We ran vdW-DF-C09 on sellaite (MgF2) (-0.8% [110] uniaxial strain) and found that its calculated Eg is 6.87 eV. In experiments on unstrained MgF2 (P42/mnm), the band gap is 12.4 eV (reflectance).

When rorisite (CaFCl) (+3.6% (100) biaxial strain) is calculated with PBE0@PBE, the calculated Eg (direct) is 7.931 eV.

We ran GFN1-xTB (tight binding) on anatase TiO2 (I4_1/amd) (+4.5% [110]/[001] shear strain) and found that its energy difference ΔE with respect to the unstrained lattice is 2.623 meV per atom and its shear stress is 1.966 GPa.

When MoRh (R-3m) (+2% (0001) biaxial strain, out-of-plane dimension fixed) is calculated with DFT (PBE) (remark: without LO-TO splitting), the top zone-centre optical mode is 158 cm⁻¹.

When Ta3Mn3Sb2 (Pmm2) (+1.2% (010) biaxial strain) is calculated with DFT (PBE), the largest Sb–ligand distance in the first coordination shell is 3.012 Å and the relative change in the (010) interplanar spacing is -0.702 %.

We ran DFT (PBEsol) on ordered In0.5Al0.5Sb (P-4m2) (-2.25% (001) biaxial strain) and found that its unit-cell edge length a is 4.372 Å, its c-axis lattice parameter is 6.452 Å, its density is 5.188 g/cm3, its mean nearest-neighbor separation is 2.688 Å, its d_min(Al–first shell) is 2.658 Å and its largest Al–ligand distance in the first coordination shell is 2.658 Å.

We ran mBJ on ilmenite-type MnSnO3 (+3% (0001) biaxial strain) and found that its calculated Eg (direct) is 1.479 eV.

We ran DFT-LDA on WReS4 (P-6m2) (at p = 1 GPa) and found that its average volume per atom is 16.6 Å^3/atom.

When Mg2SnCdO4 (Cm) (lattice fixed to that of Mg2SnGeO4) is calculated with DFT (PBEsol), the calculated Eg (direct) is 0.618 eV.

When HgMnSeTe (P3m1) is calculated with DFT (PBEsol), the total magnetic moment per atom is 1.25 μB per atom.

When Gd2RuSn2 (C2/m) is calculated with PBE+U, the highest spin moment of any atom is 7.000 Bohr magnetons.

When Ag2NiVF7 (Imma) is calculated with PBE+U, the highest spin moment of any atom is 1.890 Bohr magnetons.

We ran DFT (PBEsol) on CrNiSb (P-62m) (-0.5% (0001) biaxial strain) and found that its relative change in the (0001) interplanar spacing is 0.610 %.

When Zn6S3SeTe2 (P3m1) is calculated with HSE06@PBE, the calculated Eg (direct) is 1.234 eV.

We ran DFT (PBEsol) on LaMnPO (P4/nmm) (at p = 4 GPa) (remark: doubtful) and found that its average volume per atom is 15.7 Å^3/atom.

When ordered Ga0.5Al0.5N (R3m) (+2.25% [11-20]/[1-100] shear strain) is calculated with GLLB-SC, the calculated Eg (direct) is 4.256 eV.

We ran DFT (PBEsol) on spinel CdRh2O4 and found that its lowest zone-center optical phonon frequency (negative if imaginary) is 118.0 cm⁻¹ and its birefringence (ne − no) is 0.000.

We ran B3LYP on nantokite (CuCl) and found that its calculated Eg (direct) is 2.346 eV. Measurements on it find a band gap of 3.31 eV.

When GeZrO4 (Cmmm) is calculated with DFT (PBEsol), the average volume per atom is 11.1 Å^3/atom. As measured, GeZrO4 (I41/a) has a volume of 10.41 Å³/atom (diffraction).

We ran DFT (PBEsol) on ordered Cd0.5Hg0.5Se (P-4m2) and found that its C44 is 22.03 GPa, its Poisson's ratio νH in the Hill approximation is 0.370, its polycrystalline longitudinal sound velocity is 3.237 km/s, its S-wave velocity of the polycrystalline material is 1.472 km/s and its ΘD (elastic) is 161.5 K.

We ran DFT-LDA on beta-BiI and found that its average volume per atom is 38.0 Å^3/atom. As measured, it has a volume of 39.78 Å³/atom (diffraction).

We ran PET-OMat-S (machine-learned potential) on InAlPSb (P3m1) and found that its Hill shear modulus is 27.32 GPa, its E_VRH is 69.72 GPa, its C11 is 90.78 GPa, its C12 is 36.53 GPa, its C13 is 25.25 GPa and its C33 is 111.9 GPa.

We ran PET-OMAD-S (machine-learned potential) on MoPb2 (P6_222) and found that its lowest zone-center optical phonon frequency (negative if imaginary) is 40.02 cm⁻¹.

We ran DFT (PBEsol) on a sheet of ReNbS2Te2 and found that its mean nearest-neighbor separation is 2.504 Å, its out-of-plane distance between the outermost atoms is 3.453 Å, its unit-cell edge length a is 3.342 Å, its lattice parameter b is 5.785 Å and its average distance from the Re site to its 3 nearest neighbors is 2.405 Å.